Computed values

formula & space group & case & method & remark & result & experiment \\
\hline
Ni2 Y4 Zn3 & P2/m & - & r2SCAN, for the best-conducting or the mean polarisation & - & energy of the lowest plasmon for the best-conducting or the mean polarisation 13.20 eV & - \\
In1 O5 P1 Ti1 & Pna2$_{1}$ & - & r2SCAN+rVV10 & - & density 4.19 g/cm³; energy above competing phases 38 meV/atom; cohesive energy 5.72 eV/atom & - \\
Na2LiBe2F7 & P-421m & - & r2SCAN & - & formation energy -3.31 eV per atom & - \\
Al1 Be3 Pd2 Rh2 & P4/mmm & - & r2SCAN & - & phonon-limited resistivity at 300 K along the best direction in r2SCAN 4.39 μΩ cm; ratio of the highest to the lowest resistivity by direction in r2SCAN 1.2; phonon-limited resistivity at 77 K by Ziman's formula in r2SCAN 0.46 μΩ cm; rise of the phonon-limited resistivity with temperature at 300 K 0.42 % per K; Drude lifetime of the electrons at 300 K in r2SCAN 32.5 fs; plasma energy in r2SCAN 5.69 eV & - \\
tetragonal AgI & P4/nmm & - & r2SCAN+rVV10 & without LO-TO splitting & highest zone-center phonon 124 cm⁻¹ & AgI (P63mc): highest zone-centre phonon = 112 cm⁻¹ (nanostructure, Raman scattering) \\
cesium hexafluoroniobate & R$\bar{3}$ & - & r2SCAN+rVV10 & - & density 4.12 g/cm³; cohesive energy 5.06 eV/atom & - \\
ordered Na$_{0.5}$Li$_{0.5}$Pt & Imm2 & - & r2SCAN & - & calculated band gap 0.00 eV & - \\
L12 Pd$_{3}$Pb & - & - & r2SCAN, from the optical spectrum & - & plasma energy of the free electrons 1.81 eV & - \\
F2 O3 Pt2 & C2/m & temperature: 300 & Boltzmann equation in PET-MAD, on a structure that the potential relaxed and DFT didn't & - & mean lattice thermal conductivity at 300 K by the Boltzmann equation in a learned potential 30.55 W/(m K); lattice thermal conductivity in its best direction at 300 K by the Boltzmann equation in a learned potential 71.71 W/(m K); lattice thermal conductivity in its worst direction at 300 K by the Boltzmann equation in a learned potential 6.95 W/(m K); ratio of the best direction's lattice thermal conductivity to the worst's at 300 K by the Boltzmann equation in a learned potential 10.32; mean lattice thermal conductivity with one isotope of each element at 300 K by the Boltzmann equation in a learned potential 30.94 W/(m K); mean width of the phonons, as a share of their frequency, at 300 K by the Boltzmann equation in a learned potential 0.7 % & - \\
MgCdTi2O6 & R3 & - & HSE06 & - & formation energy -2.73 eV per atom & - \\
Ba1 Sc2 Te4 & Pnma & - & HSE06 & - & calculated band gap 1.05 eV & - \\
InSn2IBr4 & I4/mcm & - & HSE06 & - & calculated least direct gap 2.20 eV & - \\
Co4 Ge2 Sc1 Si2 Y1 & P4/mmm & - & r2SCAN, from the optical spectrum & - & plasma energy of the free electrons 3.72 eV & - \\
Bi1 Na3 Sn2 & P4/mmm & - & r2SCAN+rVV10 & - & volume 26.2 Å³ per atom & - \\
Li1 Mn1 Sb1 & P4/nmm & - & HSE06 & - & calculated least direct gap 1.85 eV & - \\
Ga5 Nb2 Ni7 & P$\bar{3}$m1 & - & PBEsol, Reuss's bound at 300 K & - & Reuss bulk modulus at 300 K by PBEsol 178.8 GPa & - \\
rocksalt silver chloride & - & - & HSE06 & - & calculated band gap 2.40 eV & band gap = 3.0 eV \\
PtSnS & Pca21 & - & HSE06 with spin-orbit coupling & - & calculated band gap 1.03 eV & - \\
sodium zinc pyrophosphate & P4$_{2}$/mnm & - & r2SCAN & - & formation energy -2.33 eV per atom & - \\
palladium diantimonide & Pa$\bar{3}$ & - & r2SCAN, for the best-conducting or the mean polarisation & - & energy of the lowest plasmon for the best-conducting or the mean polarisation 16.43 eV & - \\
B4 Ga2 O9 & C2/m & - & r2SCAN & - & density 3.30 g/cm³; energy above competing phases 78 meV/atom; cohesive energy 6.07 eV/atom & - \\
scandium carbodiimide & C2/m & gap: HSE06, wavelength: 589, thickness: 500 & an independent-particle absorption spectrum (r2SCAN, shifted to HSE06's gap) & - & calculated height of the onset of absorption above the band gap 0.34 eV; spread of the onset of absorption between polarisations 0.10 eV; absorption coefficient at 589 nm 0.00 per μm; limiting solar efficiency of a film 500 nm thick 0.0 %; refractive index at 589 nm 2.13; birefringence at 589 nm 0.882 & - \\
K1 O2 Ti1 & R$\bar{3}$m & - & r2SCAN+rVV10 & - & density 3.98 g/cm³; energy above competing phases 89 meV/atom; cohesive energy 5.54 eV/atom; states at Fermi level 0.22 per eV per atom & - \\
Cl6 Mg1 Mn1 & R3 & - & r2SCAN+rVV10 & - & volume 22.7 Å³ per atom & - \\